Computed values

We ran MACE-MPA-0 (machine-learned potential) on PbB2SnO6 (No. 148) and found that its volume is 12.5 Å³ per atom. When NaCl-type rubidium bromide (+2% biaxial strain in the (001) plane) is calculated with PBEsol, the volume is 41.6 Å³ per atom. In the lab, unstrained RbBr (Fm-3m) shows a volume of 40.65 Å³/atom (diffraction). When TlSbO3 (No. 148) is calculated with MACE-MPA-0 (machine-learned potential), the volume is 15.2 Å³ per atom. In experiments on TlSbO3 (P6322), the volume is 17.40 Å³/atom (diffraction). When Pd4SiGe3 (No. 107) (-0.8% uniaxial strain along [100]) is calculated with PBE, the volume is 15.7 Å³ per atom. When AuK2Cl3 (No. 164) is calculated with SevenNet-l3i5 (machine-learned potential), the volume is 27.8 Å³ per atom. When AgNi (No. 221) is calculated with PBE, the volume is 14.4 Å³ per atom. We ran PBE+rVV10L on InNaO (P4/mmm) (+1.2% biaxial strain in the (001) plane) and found that its volume is 17.5 Å³ per atom. When NiCo2Ru2Si10 (No. 160) (+1% biaxial strain in the (0001) plane) is calculated with CHGNet 0.3.0 (machine-learned potential), the volume is 14.0 Å³ per atom. We ran PBEsol on TaSbO5 (No. 107) and found that its volume is 18.6 Å³ per atom. We ran PBE on LiV2O4 (Fd-3m) (started as Imma) and found that its volume is 10.1 Å³ per atom. When LiV2O4 (Fd-3m) is measured, the volume is 10.00 Å³/atom (295 K, diffraction). We ran PBEsol on ZrSiC2 (P3m1) (+1.6% biaxial strain in the (0001) plane) and found that its volume is 13.4 Å³ per atom. We ran r2SCAN on Ni4CoSi10 (No. 139) and found that its volume is 12.8 Å³ per atom. We ran PBE on Ni10ZrBa (No. 191) (-2% biaxial strain in the (0001) plane) and found that its volume is 13.6 Å³ per atom. When Li3Fe3NbO8 (R-3m) (+0.75% uniaxial strain along [0001]) is calculated with PET-OMat-S (machine-learned potential), the volume is 10.7 Å³ per atom. We ran non-SCC DFTB (tight binding) on 51R-SiC (R3m) and found that its volume is 10.5 Å³ per atom. When it is measured, the volume is 10.34 Å³/atom (51-layer polytype, diffraction). When Ga3AlSb3As (No. 8) is calculated with PBEsol, the volume is 27.2 Å³ per atom. We ran PBE on Ni2PdY2 (No. 127) and found that its volume is 18.6 Å³ per atom. When Pt7NiGe2Si6 (Pm) (+0.8% uniaxial strain along [100]) is calculated with SevenNet-0 (machine-learned potential), the volume is 15.4 Å³ per atom. When InAlN2 (P3m1) is calculated with PET-OMat-S (machine-learned potential), the volume is 13.3 Å³ per atom. When CdMg3Ge4O8 (No. 6) is calculated with MACE-MPA-0 (machine-learned potential), the volume is 15.2 Å³ per atom. We ran LAK on Ni2CoSi6 (No. 71) and found that its volume is 12.9 Å³ per atom. When NaCaO2 (No. 123) is calculated with PBEsol, the volume is 13.3 Å³ per atom. When Ru4Nb3Ti (No. 65) is calculated with PBE, the volume is 15.6 Å³ per atom. When Ga6AlP3As4 (R3m) (-3% uniaxial strain along [11-20]) is calculated with PET-OMat-S (machine-learned potential), the volume is 22.1 Å³ per atom. When Fe4CoB2P (I4/mcm) is calculated with PBE, the volume is 9.4 Å³ per atom. We ran SevenNet-0 (machine-learned potential) on TiVP2 (Imm2) (+0.8% biaxial strain in the (010) plane) and found that its volume is 14.5 Å³ per atom. We ran Tersoff (force field) on R8 germanium (-0.75% biaxial strain in the (11-20) plane) and found that its volume is 20.4 Å³ per atom. Experiment gives unstrained Ge (Fd-3m) a volume of 22.64 Å³/atom (298 K, diffraction). When CdI2-type hafnium(IV) sulfide is calculated with PBE+D3(BJ), the volume is 21.5 Å³ per atom. When InLiPI (No. 160) (at 2 GPa) is calculated with PET-OMat-S (machine-learned potential), the volume is 24.3 Å³ per atom. When GaCu2ScO4 (No. 164) is calculated with PBEsol, the volume is 11.7 Å³ per atom. When Ge2Sb2STe4 (No. 160) is calculated with rev-vdW-DF2, the volume is 29.1 Å³ per atom. We ran r2SCAN on cubic perovskite potassium trifluoronickelate (No. 221) (+3% biaxial strain in the (001) plane) and found that its volume is 13.3 Å³ per atom.